Simulation summary

NbPt6Ni2(100) slab (C2/m), d_slab = 11.0 Å by DFT (r2SCAN) → theoretical band gap 0.00 eV
W2SiN (P2) by hybrid DFT (HSE06) → theoretical band gap 0.00 eV
MgNb2S4 (Pnnm) by hybrid DFT (HSE06) → theoretical band gap 0.95 eV
NiCu4Ag2Zn (P4/mmm) by DFT (r2SCAN) → theoretical band gap 0.00 eV
BaSr, (10-10)-oriented slab, about 11 Å thick, with cesium in place of the outermost barium by hybrid DFT (HSE06) → theoretical band gap 0.00 eV
Y3AlSe2, (001) film, about 13 Å thick (on the ordered crystal's own axes), with Lu for the outermost Y by hybrid DFT (HSE06) → theoretical band gap 0.00 eV
Mg3IrAu2(110) slab (P4/mmm), d_slab = 13.4 Å by r2SCAN+SOC → theoretical band gap 0.00 eV
ScCoGe (P-62m) by DFT (r2SCAN) → theoretical band gap 0.00 eV
Cs3Bi2Cl9 (P321) by hybrid DFT (HSE06) → theoretical band gap 3.90 eV [experimental value: Cs3Bi2Cl9 (Pnma): optical gap = 3.28 eV (spectroscopic ellipsometry)]
MgLaRhSi2 (I-4m2) by vdW-DF3-opt1 → theoretical band gap 0.00 eV
SrMg2AuGa(100) slab (I4mm), d_slab = 4.4 Å by HSEsol → theoretical band gap 0.00 eV
KIrF6, (11-20)-oriented slab, roughly 8 angstroms thick, using the ordered phase's crystallographic axes, outermost fluorine atoms replaced by chlorine by hybrid DFT (HSE06) → theoretical band gap 1.45 eV
Fe3CoNi12 (Amm2) by hybrid DFT (HSE06) → theoretical band gap 0.00 eV
AsP (R-3m), atomically thin sheet, layer count 1 by HSE06+D3(BJ) → theoretical band gap 2.55 eV [experimental value: bulk AsP (alloy, Cmce): band gap = 0.23 eV (FTIR absorption)]
GeBiSbSe4 (Pm) by HSE03 → theoretical band gap 0.36 eV
LaYBiTe (R3m) by DFT (PBEsol) → theoretical band gap 0.00 eV
RbSe (P-62m) by PBE0 → theoretical band gap 2.63 eV
güggenite (MgCu2O3) by DFT (PBEsol) → theoretical band gap 0.00 eV [experimental value: band gap = 1.0 eV]
HgZnTe2 (Pna21), (100) surface, 11.5 Å film by hybrid DFT (HSE06) → theoretical band gap 1.64 eV
Cs2TlMnCl6(110) slab (Fm-3m), d_slab = 7.5 Å by r2SCAN+SOC → theoretical band gap 0.44 eV
LaTiNi2Ge2 (P-3m1), (11-20) surface, 6.1 Å film by TASK → theoretical band gap 0.00 eV
Sc5Cu4Al, (101)-oriented slab, ~13 Å thick ({510} of the parent cubic lattice), outermost Cu replaced by Pd by hybrid DFT (HSE06) → theoretical band gap 0.00 eV
Cs2I3BrF2 (I4mm) by hybrid DFT (HSE06) → theoretical band gap 2.63 eV
Nb4N5(100) slab (I4/m), d_slab = 10.2 Å by HISS+SOC → theoretical band gap 0.00 eV
NaBGeO4(100) slab (I-4), d_slab = 12.1 Å by HSEsol+SOC → theoretical band gap 3.93 eV
Zn2PAt(110) slab (I-42d), d_slab = 6.3 Å by HSE12 → theoretical band gap 3.23 eV
CaMgMo2O8 (P422) by DFT (LDA) → theoretical band gap 2.60 eV
Sc4BBi2 (I4/mmm) by DFT (LDA) → theoretical band gap 0.00 eV
Ti2NbSb, (110)-oriented slab, roughly 10 angstroms thick, using the ordered phase's crystallographic axes, outermost antimony atoms replaced by arsenic by HSEsol → theoretical band gap 0.00 eV
Y3Au2Ge4(001) slab (C2/m), d_slab = 16.0 Å by DFT (r2SCAN) → theoretical band gap 0.00 eV
Bi2SSe2 (Pnma) by hybrid DFT (HSE06) → theoretical band gap 1.65 eV
SrLaZn2Si2 (P-3m1) by HISS → theoretical band gap 0.00 eV